Calculated properties

* monoclinic Y2TiSiO7 (Cm, monoclinic): DFT-r2SCAN formation energy -3.6 eV/atom
* hexagonal ordered W0.5Mo0.5Te2 (P-6m2, hexagonal), uniaxial strain ∥ [1-100]: +1.6%: rev-vdW-DF2 average volume per atom 26 Å3/atom
* SC16 gallium arsenide: r²SCAN+D3(BJ) average volume per atom 21 Å3/atom; vs expt.: GaAs (F-43m): volume 22.59 Å³/atom (diffraction)
* Sc2TiSiO7 (Cm), -1.2% biaxial strain in the (001) plane: DFT-PBE average volume per atom 12 Å3/atom
* monoclinic ordered Zr0.5Ti0.5Nb2N3 (C2, monoclinic), biaxially strained by -0.8% in the (001) plane: DFT-PBEsol DOS near EF (about ±0.4 eV) 0.397 states/eV per atom, total energy per atom referenced to zero strain 2.128 meV/atom, mean in-plane stress σ∥ (positive = tensile) -3.907 GPa
* monoclinic MgGa2S2Se2 (C2, monoclinic): DFT-PBE calculated minimum direct energy gap 2.346 eV
* orthorhombic Fe3Co2Ni (Cmmm, orthorhombic), biaxially strained by -0.75% in the (010) plane: EAM (force field) (remark: doubtful: it relaxed to a cell whose proportions differ from the given one's by over 8%) total energy per atom referenced to zero strain 1.335 meV/atom, mean in-plane stress σ∥ (positive = tensile) -2.546 GPa
* monoclinic TaNS (P2_1/c, monoclinic): DFT (LDA) formation energy -1.2 eV/atom
* rhombohedral GaNbC2 (R3m, rhombohedral): DFT-PBE average electron effective mass 0.34 m0
* rhombohedral Hf2Ti2C3N (R-3m, rhombohedral), uniaxial strain ∥ [0001]: +1.5%: PET-OMAD-S (machine-learned potential) total energy per atom referenced to zero strain 2.937 meV/atom, uniaxial stress σ (positive in tension) 5.779 GPa
* trigonal silicon carbide (SiC) (P3m1, trigonal): DFT-PBEsol average volume per atom 11 Å3/atom; vs expt.: SiC (R3m): volume 10.34 Å³/atom (diffraction)
* rhombohedral germanium selenide: MACE-MPA-0 (machine-learned potential) bulk modulus B 30 GPa; vs expt.: GeSe (Pnma): bulk modulus 37.9 GPa
* rhombohedral CaY2CrO6 (R-3, rhombohedral), -3% (0001) biaxial strain, out-of-plane dimension fixed: AM05 calculated energy gap 0.0 eV
* Sr2CaF6 (Immm), at 15 GPa: DFT-PBEsol lowest Γ-point phonon frequency excluding acoustic modes (imaginary reported as negative) 120.2 cm-1, relative permittivity εr (electronic contribution, averaged over directions) 2.414
* cubic PbGe (F-43m, cubic): DFT-r2SCAN density of states at the Fermi level 0.140 states/eV per atom
* monoclinic ordered W0.5Mo0.5SSe (Cm, monoclinic), biaxially strained by +0.75% in the (100) plane: r²SCAN+rVV10 (remark: doubtful) average electron effective mass 0.94 m0
* rhombohedral ordered Hf0.6Zr0.4N (R-3m, rhombohedral), -2.25% (0001) biaxial strain, out-of-plane dimension fixed: MACE-MPA-0 (machine-learned potential) total energy per atom referenced to zero strain 24.63 meV/atom, mean in-plane stress σ∥ (positive = tensile) -15.72 GPa
* B1 yttrium nitride: GW (G₀W₀@PBE) calculated minimum direct energy gap 1.091 eV; vs expt.: smallest direct gap 1.45 eV (powder, optical absorption edge)
* monoclinic ordered Ga0.5Al0.5 (Cm, monoclinic): DFT-PBEsol formation energy 0.0 eV/atom
* rhombohedral ScGaAlInO6 (R3, rhombohedral), uniaxial strain ∥ [0001]: -0.75%: SevenNet-0+D3(BJ) (machine-learned potential) total energy per atom referenced to zero strain 0.359 meV/atom, uniaxial stress σ (positive in tension) -1.464 GPa
* orthorhombic ordered Hf0.5Ti0.5Si2 (Amm2, orthorhombic), uniaxial strain ∥ [100]: -0.75%: PET-OMat-S (machine-learned potential) average volume per atom 15 Å3/atom
* tetragonal La2MnCoPb2 (P-4m2, tetragonal): DFT (LDA) density of states at the Fermi level 1.186 states/eV per atom, DOS spin polarization near EF -3.84 %, maximum local spin moment 3.079 μ_B
* hexagonal WRuN2 (P6_3/mmc, hexagonal): DFT-PBE formation energy 0.1 eV/atom
* orthorhombic ZrMoGeSi3 (Amm2, orthorhombic): PET-OMat-S (machine-learned potential) (remark: without LO-TO splitting) highest-frequency Γ mode without LO–TO splitting 300 cm-1